Simulation summary

Task: estimate the HSE06 result for FrAgF5 [C2/m] (remark: doubtful: the k-points may have missed a band edge, or a crossing of bands).
Answer: DOS near E<sub>F</sub> (about ±0.4 eV) 0.042 states/eV per atom

Task: estimate the HSE06 result for CoRuSc<sub>2</sub>(110) [P4/mmm, tetragonal] (thickness t = 6.6 Å).
Answer: DOS near E<sub>F</sub> (about ±0.2 eV) 0.697 states/eV per atom

Measurements on LaCo2Si2 (I4/mmm) find a = 4.018, c = 10.08 Å (diffraction).
Task: estimate the r2SCAN result for ThCr2Si2-type LaCo2Si2 [I4/mmm].
Answer: lattice parameter a 3.945 Å and cell length c 10.28 Å

Q: What does r2SCAN give for Ru substituting for Rh in LaRhIn2 [Cmcm] (1 in 8)?
A: The lattice parameter a is 4.607 Å, the unit cell dimension b is 10.14 Å, the cell length c is 7.954 Å, the mean dopant–neighbour distance over the 7 closest atoms is 2.794 Å and the atomic volume change ΔΩ/Ω<sub>0</sub> is -0.009 %.

Q: What does r2SCAN give for Al<sub>6</sub>Ti<sub>12</sub>C<sub>5</sub>N [P-31m, trigonal]?
A: The formation energy from the elements is -0.91 eV per atom.

Q: What does PBEsol give for the (11-20) surface of Mn3Fe3Co [R3m] (4.9 Å film) (remark: not the ground state; doubtful)?
A: The DOS near E<sub>F</sub> (about ±0.2 eV) is 1.270 states/eV per atom, the spin polarization P close to the Fermi level is -6.56 % and the maximum spin magnetic moment on a single atom is 2.866 Bohr magnetons.

Task: estimate the PBEsol result for PtCoReV [P2/m, monoclinic] (remark: doubtful: it relaxed to a cell whose proportions differ from the given one's by over 8%).
Answer: Debye temperature from elastic wave velocities 458.3 K

Task: estimate the PBEsol result for Hg<sub>4</sub>CdMg<sub>3</sub>Se<sub>8</sub> [C2, monoclinic].
Answer: volume 24.8 A^3/atom